monoclinic Cu2SiS3 [Cc] / DD-RSH-CAM / calculated lowest direct bandgap: 3.027 eV; vs experimental value: band gap = 2.56 eV (powder)
Pb₂RuTaO₆ [P4/mmm] / PBEsol / cell volume per atom: 12.7 Å³/atom